Calculated properties

Q: What does optB88-vdW give for tetragonal AgAuGa2Se4 (I-4)?
A: The mean atomic volume is 26.2 Å^3/atom.

Q: What does DFT (r2SCAN) give for tetragonal NbTi5C3N3 (P4mm)?
A: The mean atomic volume is 10.0 Å^3/atom.

Q: What does AM05 give for CaNi3ZnAl (P2/m)?
A: The mean atomic volume is 14.6 Å^3/atom.

Task: estimate the hybrid DFT (HSE06) result for rhombohedral MnSc2O (R3m).
Answer: mean atomic volume 15.8 Å^3/atom

Q: What does SevenNet-0 (machine-learned potential) give for rhombohedral PtS (R3m)?
A: The mean atomic volume is 18.2 Å^3/atom.
As measured, PtS (P42/mmc) has a volume of 18.36 Å³/atom (diffraction).

Task: estimate the WC result for Ru2Cu (I4/mmm).
Answer: mean atomic volume 13.0 Å^3/atom

Q: What does DFT (PBEsol) give for vacancy-ordered double perovskite Rb2SnCl6 (-1% uniaxial strain parallel to [001])?
A: The mean atomic volume is 28.6 Å^3/atom.
Experiment gives unstrained Rb2SnCl6 (Fm-3m) a volume of 28.94 Å³/atom (diffraction).

Task: estimate the DFT (r2SCAN) result for tetragonal K2TlInCl8 (I-4).
Answer: mean atomic volume 30.5 Å^3/atom

Q: What does HSE12 give for orthorhombic AlSbO4 (Cmmm)?
A: The mean atomic volume is 10.1 Å^3/atom.

Q: What does DFT (r2SCAN) give for tetragonal KAgBr2 (P4/nmm)?
A: The mean atomic volume is 33.2 Å^3/atom.

Q: What does DFT (PBEsol) give for rhombohedral Ge5SnN8 (R-3m)?
A: The mean atomic volume is 10.5 Å^3/atom.

Q: What does DFT (PBEsol) give for Ba2CaScSb2 (P-4m2)?
A: The mean atomic volume is 33.5 Å^3/atom.